SevenNet-0 (machine-learned potential) run on TaNb3C4 (space group Pm-3m), neutral Ta vacancy, 32-atom cell, from the pure elements finished: ΔEf = 3.71 eV
PBEsol run on monoclinic AlGaO₃(010) surface (space group No. 9), 5.6 Å thick layer finished: theoretical energy gap = 3.15 eV; vs observed: AlGaO3 (alloy, R-3c): band gap = 6.45 eV (film, XPS energy-loss onset)
mBJ run on hexagonal B₂O₁₂Rb₃Ta₃ (space group No. 189) finished: theoretical energy gap = 4.00 eV
PBEsol run on Ge3Si3C2 (space group P3m1), Ga substituting for Si (site 2 of 3), 1 in 12 finished: energy of substitution = -0.80 eV
r2SCAN+D3(BJ) run on NbTiS4 (space group P-6m2), neutral Ti vacancy, 24-atom cell, from the pure elements (remark: doubtful: the cells may differ in a second way, such as a distortion that only some of them made, so their differences needn't come from the stated change) finished: ΔEf = 6.29 eV
PBEsol run on cubic Co₇Si₆Zr₄ (space group No. 229) finished: D(E) averaged from about 0.4 eV below to about 0.4 eV above EF = 0.386 states/eV per atom, G_Hill = 124.8 GPa, VRH-averaged elastic modulus E = 308.7 GPa, c11 = 324.2 GPa, c12 = 131.3 GPa, c44 = 148.3 GPa
PBE run on hexagonal tripotassium phosphide(0001) surface (space group No. 194), 15.2 Å thick layer finished: surface energy = 0.21 J m⁻²
r²SCAN run on rock-salt ScN (space group Fm-3m), (001) surface, 13.4 Å film finished: surface energy = 1.36 J m⁻²
PBEsol run on Ti3Sn (space group Cmcm) finished: D(E) averaged from about 0.2 eV below to about 0.2 eV above EF = 0.935 states/eV per atom
vdW-DF-cx run on MoNi (space group P4/mmm), (101) surface, 8.6 Å film finished: work function = 4.72 eV
PBEsol run on cubic TlZr₃ (space group No. 223), substitutional Ga on the Tl site (Ga_Tl), site fraction 1/8 finished: D(E) averaged from about 0.4 eV below to about 0.4 eV above EF = 0.979 states/eV per atom
SevenNet-l3i5 (machine-learned potential) run on orthorhombic AuCuIn (space group No. 63) (remark: without LO-TO splitting) finished: top zone-centre optical mode = 168 cm⁻¹